DFT results

formula, space group, case, functional, result, expt.
LiF2H, "R-3m, no. 166", +1.5% biaxial strain in the (11-20) plane, rSCAN, energy difference ΔE with respect to the unstrained lattice 1.453 meV per atom; average in-plane stress (σ_xx + σ_yy)/2 (tensile > 0) 2.512 GPa, -
SrRuO3 (SRO), "Imma, no. 74", -, PET-OMat-S (machine-learned potential), V/N 12.4 Å^3/atom, SrRuO3 (Pnma): volume 12.08 Å³/atom (diffraction)